First-principles data

According to HSE06, Cs$_{2}$Ag$_{2}$ZrTe$_{4}$ in C222 has a calculated E$_{g}$^dir of 2.41 eV, a density of 5.25 g cm⁻³ and a formation energy with respect to competing phases of -53 meV per atom. At the r2SCAN+rVV10 level, Sr3Nb4O12 in Im-3 shows a shear modulus of 105 GPa and a Young's modulus E of 266 GPa. According to r2SCAN, Sr$_{2}$Rh$_{5}$B$_{4}$ in Fmmm has a V/N of 14.3 Å³/atom. Measurements on Sr2Rh5B4 (Fmmm) find a volume of 14.64 Å³/atom (diffraction). According to r2SCAN+rVV10, the (112) surface of Y3Pd4Al7 in C2/m has a surface energy γ of 1.50 J/m2.